| Crystal | Symmetry | experiment | Functional | Volume [Å³ per atom] |
|---|---|---|---|---|
| hcp K | P6_3/mmc | K (Im-3m): volume = 72.23 Å³/atom (78 K, diffraction) | PET-OMat-S (machine-learned potential) | 73.5 |